DFT results

DFT-PBEsol run on Ti3Ag3Pt2 (space group R-3m) finished: average volume per atom = 15.8 Å³/atom
MS2 run on Al2TiO5 (space group Pnnm), at 20 GPa (remark: doubtful) finished: direction-averaged hole mass m_h (harmonic mean) = 2.888 m_e
optB88-vdW run on CsRbAgBi (space group Ama2) finished: ΔH_f = -0.46 eV/atom
DFT-PBEsol run on K₄ThO₄ (space group C2/m) (remark: doubtful) finished: direction-averaged hole mass m_h (harmonic mean) = 3.025 m_e
r2SCAN+D3(BJ) run on C₈H₁₀ClN₃O (space group P1̄) finished: maximum first-shell bond length around nitrogen = 1.347 angstrom
TM run on tantalum (Ta) (space group Fd3̄m) finished: average volume per atom = 18.5 Å³/atom; vs measured: Ta (P-421m): volume 18.34 Å³/atom (diffraction)
DFT-HSE06 run on Gd₃S₂F₄ (space group I4/mmm) finished: near-Fermi-level density of states (DOS, window half-width ≈ 0.2 eV) = 0.179 states/eV per atom, spin polarization near the Fermi level = 62.30 %, highest spin magnetic moment among all atomic sites = 7.064 Bohr magnetons
PET-OMAD-S (machine-learned potential) run on Hf₄Nb₄Mo (space group I4/mmm) finished: average volume per atom = 18.9 Å³/atom
DFT-r2SCAN run on Ba2Cd2AsSbF2 (space group P4mm) finished: direction-averaged hole mass m_h (harmonic mean) = 0.371 m_e
HSE12s run on Ca₈Co (space group Fm3̄m), +1.5% uniaxial strain along [110], other dimensions held finished: computed energy band gap = 0.00 eV
DFT-PBEsol run on Pd (space group Fm-3m) finished: bulk elastic modulus = 205 GPa; vs measured: bulk modulus 195 GPa (fcc, 0 K)
DFT-PBEsol run on Co₂CuPtPd₂Si₆ (space group Pm) (remark: doubtful: the cells may differ in a second way, such as a distortion that only some of them made, so their differences needn't come from the stated change) finished: near-Fermi-level density of states (DOS, window half-width ≈ 0.4 eV) = 0.333 states/eV per atom
evGW0@PBEsol run on C₈H₄N₂S₂ (space group P2₁/c) finished: computed energy band gap = 5.19 eV
PBE0 run on BaNiTe₂O₈ (space group R3̄) finished: highest spin magnetic moment among all atomic sites = 1.726 Bohr magnetons, median optical transition energy = 10.75 eV
DFT-PBEsol run on Mg₂LaAs₂ (space group P3̄m1) finished: average volume per atom = 23.6 Å³/atom
DFT-PBEsol run on Ba₆IrO (space group P3̄1m) (remark: without LO-TO splitting) finished: highest optical phonon frequency at Γ = 197 1/cm